Simulation summary

Nb$_2$CN in P$\bar{6}$m2, 1 + 1 superlattice; MACE-MPA-0 (machine-learned potential); atomic volume 11.3 Å³ per atom
Cu$_2$NiCoTi$_4$ in P2$_1$/m, 2 + 2 superlattice; PET-OMat-S (machine-learned potential); atomic volume 13.9 Å³ per atom
ordered Al$_{0.5}$Ga$_{0.5}$BP$_2$ in P3m1, 1 + 1 superlattice; PET-OMAD-S (machine-learned potential); atomic volume 15.6 Å³ per atom
FeCoB2 in Pbcm, 2 + 2 superlattice; PET-OMat-S (machine-learned potential) (remark: not the ground state); atomic volume 7.9 Å³ per atom
Zr4C2SeS in P-6m2, 1 + 1 superlattice; DFT-LDA; atomic volume 15.2 Å³ per atom
Zr$_2$Hf$_2$CN$_3$ in Cm, 4 + 4 superlattice; PET-OMAD-S (machine-learned potential); atomic volume 11.8 Å³ per atom
SiSe$_2$ in Ibam; DFT-LDA (remark: doubtful: it relaxed to a cell whose proportions differ from the given one's by over 8%); atomic volume 26.0 Å³ per atom [expt.: volume = 28.25 Å³/atom (diffraction)]
PbCdCs$_2$Br$_6$ in P4/mmm, 1 + 1 superlattice; GGA-PBEsol; atomic volume 37.0 Å³ per atom
ordered CoPdSi$_{1.5}$Ge$_{0.5}$ in Pm; GGA-PBE; atomic volume 13.8 Å³ per atom
In$_2$PBr in Pmn2$_1$; revPBE+D3(BJ); atomic volume 26.8 Å³ per atom
HfTiZr2N4 in Pmm2, 2 + 2 superlattice; MACE-MPA-0 (machine-learned potential); atomic volume 11.4 Å³ per atom
TiWAl4 in F-43m; MACE-MPA-0 (machine-learned potential); atomic volume 15.1 Å³ per atom
PbHgO$_3$ in R$\bar{3}$c; GGA-PBE; atomic volume 15.1 Å³ per atom
Co2NiPtCu4 in P4mm, 2 + 2 superlattice; EAM (force field); atomic volume 11.8 Å³ per atom
ordered CdS$_{0.5}$Te$_{0.25}$Se$_{0.25}$ in P$\bar{4}$m2, 2 + 2 superlattice; GGA-PBEsol; atomic volume 27.9 Å³ per atom
ordered AlSb$_{0.25}$As$_{0.75}$ in P3m1; PET-MAD-S 1.6 (machine-learned potential); atomic volume 24.5 Å³ per atom
CuAu-ordered Ga2SbAs in P-4m2, 1 + 1 superlattice; DFT-LDA; atomic volume 25.0 Å³ per atom
Au in Fm-3m; GGA-PBEsol; atomic volume 17.0 Å³ per atom [expt.: volume = 16.88 Å³/atom (293 K, diffraction)]
KNaAu2 in P4/mmm; GGA-PBEsol; atomic volume 24.4 Å³ per atom
ZrN in P63/mmc; GGA-PBEsol; atomic volume 12.3 Å³ per atom [expt.: ZrN (Fm-3m): volume = 11.99 Å³/atom (diffraction)]
NbTiZrN$_3$ in P3m1; PET-OMAD-S (machine-learned potential); atomic volume 10.5 Å³ per atom
SiC$_3$ in P$\bar{4}$m2; PBEsol+D3; atomic volume 7.9 Å³ per atom
2H-ScCuO$_2$; SevenNet-l3i5 (machine-learned potential); atomic volume 13.0 Å³ per atom [expt.: volume = 12.79 Å³/atom (250 K, diffraction)]
Al$_2$B$_2$N$_2$AsP in P$\bar{6}$m2, 1 + 1 superlattice; PBE+D3(BJ); atomic volume 14.5 Å³ per atom